{"formula": "rhombohedral ordered Mg0.5Zn0.5O", "sg": "R-3m", "case": "under uniaxial strain of -2.25% in the [0001] direction", "xc": "HSE06@PBE", "calculated band gap [eV]": 4.59, "experimental value": "Mg0.5Zn0.5O (alloy, P63mc): band gap 4.5 eV (film)"}
{"formula": "rhombohedral ordered Cd0.4Zn0.6O", "sg": "R3m", "case": "(10-10) in-plane biaxial strain of -1.5%", "xc": "PBE+D3(BJ)", "calculated band gap [eV]": 0.00, "experimental value": "Cd0.4Zn0.6O (alloy, wurtzite, P63mc): optical gap 2.95 eV (direct, electrodeposited polycrystalline film, optical transmission)"}
{"formula": "hexagonal dipotassium disulfide", "sg": "P-62m", "xc": "AM05", "calculated band gap [eV]": 1.40}
{"formula": "hexagonal AlRbSiO4", "sg": "P6_3", "case": "constrained to the KAlSiO4 lattice", "xc": "GGA-PBE", "calculated band gap [eV]": 4.74}
{"formula": "monoclinic ordered Mg0.25Zn0.75O", "sg": "Cm", "xc": "SCAN", "calculated band gap [eV]": 1.74, "experimental value": "Mg0.25Zn0.75O (alloy, wurtzite, P63mc): band gap 3.8 eV (film, 300 K, optical absorption)"}
{"formula": "ZrSnS3Se", "sg": "P3m1", "case": "-0.75% uniaxial strain along [1-100]", "xc": "PBE+D3(BJ)", "calculated band gap [eV]": 0.31}
{"formula": "monoclinic ordered NbWSe3.5Te0.5", "sg": "Cm", "case": "(100) in-plane biaxial strain of -1.5%", "xc": "PBE+D3(BJ)", "calculated band gap [eV]": 0.00}
{"formula": "hexagonal rubidium sulfide", "sg": "P6_3/mmc", "case": "constrained to the K2S lattice", "xc": "GW (G0W0@LDA)", "calculated band gap [eV]": 4.50}
{"formula": "orthorhombic magnesium germanium nitride", "xc": "HSE06@PBE", "calculated band gap [eV]": 4.30, "experimental value": "MgGeN2 (Pna21): band gap 4.28 eV (film, optical transmittance)"}
{"formula": "orthorhombic SnHfO4", "sg": "Cmmm", "case": "constrained to the GeSnO4 lattice", "xc": "SCAN", "calculated band gap [eV]": 3.90}
{"formula": "CaC2-type barium peroxide", "case": "(100) in-plane biaxial strain of -0.8%", "xc": "GGA-PBEsol", "calculated band gap [eV]": 2.06}
{"formula": "orthorhombic ordered Ca0.5Sr0.5ZrO3", "sg": "Pmm2", "xc": "PBE0+D3(BJ)", "calculated band gap [eV]": 5.68}
{"formula": "ZrHf2N4", "sg": "Pm", "xc": "HSE06@PBE", "calculated band gap [eV]": 3.37}
{"formula": "monoclinic ordered In0.5Ga0.5P0.625As0.375", "sg": "Cm", "xc": "GGA-PBEsol", "calculated band gap [eV]": 0.20}
{"formula": "orthorhombic Sn2NF", "sg": "Pmn2_1", "case": "under uniaxial strain of -3% in the [100] direction", "xc": "LDA", "calculated band gap [eV]": 0.22}
{"formula": "tetragonal La2Sb", "sg": "I4/mmm", "case": "+1.6% equibiaxial strain in (001), other strain components zero", "xc": "r²SCAN", "calculated band gap [eV]": 0.00, "experimental value": "unstrained La2Sb (I4/mmm): band gap 0 eV (a metal, no gap)"}
{"formula": "antiperovskite PbCa3O", "case": "P = 1 GPa", "xc": "PBE0", "calculated band gap [eV]": 1.11}
{"formula": "CaCdZn", "sg": "Ima2", "case": "+3% biaxial strain in the (001) plane", "xc": "WC", "calculated band gap [eV]": 0.00}
{"formula": "trigonal Ge3C2S2", "sg": "P3", "xc": "LAK", "remark": "doubtful: the gap is so narrow that the bands may be crossed or inverted", "calculated band gap [eV]": 0.14}
{"formula": "Pt2Ni2GeSi3", "sg": "Pm", "case": "+0.8% biaxial strain in the (100) plane", "xc": "GGA-PBEsol", "calculated band gap [eV]": 0.00}
{"formula": "orthorhombic AlFeCo2", "sg": "Cmmm", "xc": "PBE+D2", "calculated band gap [eV]": 0.00}
{"formula": "tetragonal zirconium dioxide", "case": "under uniaxial strain of -1.2% in the [001] direction", "xc": "HSE06@PBE", "calculated band gap [eV]": 5.97, "experimental value": "unstrained ZrO2 (tetragonal, P42/nmc): band gap 5.8 eV"}
{"formula": "tetragonal SnPbAg2Te4", "sg": "I-4", "case": "+1.6% equibiaxial strain in (001), other strain components zero", "xc": "GGA-PBE", "remark": "doubtful: so small a gap may close between the k-points", "calculated band gap [eV]": 0.07}
{"formula": "21R-silicon carbide", "xc": "GGA-PBE", "calculated band gap [eV]": 1.86, "experimental value": "band gap 2.86 eV (21R, exciton energy gap, at 4.2 or 6 K)"}